Computed values

- NiAs-type TiSe, biaxially strained by +2% in the (11-20) plane, cell otherwise fixed: r2SCAN+rVV10 (remark: doubtful) mean carrier speed at the Fermi energy 2.383 10⁵ m/s
- Ga2Te5 (C2/m): DD-r2SCANH theoretical energy gap 0.9 eV [expt.: Ga2Te5 (I4/m): smallest direct gap = 1.36 eV (film, optical absorption corrected for scattering)]
- Hf2TaNbN4 (#156): r2SCAN+rVV10 average volume per atom 11 A^3/atom
- Ni2AuSn2 (#156), pressurized to 9 GPa: DFT (PBEsol) density of states within about 0.2 eV of the Fermi energy 0.379 states/eV per atom
- CsCl-type CoFe: HSE06 hybrid DFT (remark: without LO-TO splitting) maximum zone-center phonon frequency (no LO-TO splitting) 275 1/cm
- Ca2PdAu (#225): HSE06 hybrid DFT (remark: without LO-TO splitting) maximum zone-center phonon frequency (no LO-TO splitting) 208 1/cm
- CaBi (#194), (0001)-plane biaxial strain: +0.8%: r2SCAN meta-GGA (remark: doubtful) strain energy 1.214 meV/atom
- half-Heusler TiCoSb (#216): r2SCAN meta-GGA theoretical minimum direct band gap 1.948 eV
- Au2SnInSb (#156): DFT (PBEsol) K_0 75 GPa
- Hg2Zn3STe4 (R3m): Stillinger-Weber (force field) G_H 17.34 GPa, Young's modulus (Voigt–Reuss–Hill average) 46.83 GPa, elastic modulus C11 71.13 GPa, elastic modulus C12 39.75 GPa, elastic modulus C13 40.17 GPa, elastic modulus C33 89.42 GPa
- AgAlSe2 (#115), (001)-plane biaxial strain: +1.2%: MACE-MPA-0+D3(BJ) (machine-learned potential) strain energy 1.187 meV/atom, mean in-plane stress σ_∥ (positive = tensile) 0.649 GPa
- LaScO2 (#166): r2SCAN meta-GGA K_0 105 GPa
- LiSi2P3 (#44): HSE06 hybrid DFT average volume per atom 19 A^3/atom
- CClF3 (#36), pressurized to 2 GPa: HSE06+D3 wavenumber of the lowest-lying optical phonon at the Brillouin zone centre (negative if imaginary) 44.67 1/cm
- Cs2Mg2PBi (#99): vdW-DF3-opt1 theoretical minimum direct band gap 0.743 eV
- Al3N2P (P3m1): HSE06 hybrid DFT density of states within about 0.4 eV of the Fermi energy 0.022 states/eV per atom, G_H 80.75 GPa, Young's modulus (Voigt–Reuss–Hill average) 204.6 GPa, elastic modulus C11 259.4 GPa, elastic modulus C12 83.22 GPa, elastic modulus C13 84.39 GPa
- V2Co3 (#139), pressurized to 8 GPa: PBEsol+SOC density of states within about 0.2 eV of the Fermi energy 0.992 states/eV per atom, highest spin moment of any atom 1.109 Bohr magnetons, maximum absolute site-resolved orbital moment m_orb 0.047 Bohr magnetons
- In7N2P4As (R3m), -2.25% uniaxial strain along [11-20], other dimensions held: HISS strain energy 4.870 meV/atom, σ (uniaxial, tension positive) -3.227 GPa
- CaMgSe2 (P4/mmm), -1% biaxial strain in the (100) plane: HSE06 hybrid DFT theoretical minimum direct band gap 2.257 eV
- Mo2Ru4AgAl (#166): MACE-MPA-0 (machine-learned potential) (remark: without LO-TO splitting) maximum zone-center phonon frequency (no LO-TO splitting) 341 1/cm
- L12 Fe3Pt, (111)-plane biaxial strain: -3%: DFT-LDA (remark: doubtful) average volume per atom 10 A^3/atom [expt.: unstrained Fe3Pt (Pm-3m): volume = 12.97 Å³/atom (diffraction)]
- Zn2SSe (#115): DFT-LDA average volume per atom 20 A^3/atom
- La4NiIr3 (#6): r2SCAN meta-GGA mean separation ⟨d⟩ between iridium and its 3 closest neighbors 2.484 Å, mean separation ⟨d⟩ between nickel and its 3 closest neighbors 2.402 Å
- Sc2Zr3Zn2 (R3m): DFT (PBEsol) wavenumber of the lowest-lying optical phonon at the Brillouin zone centre (negative if imaginary) 76.09 1/cm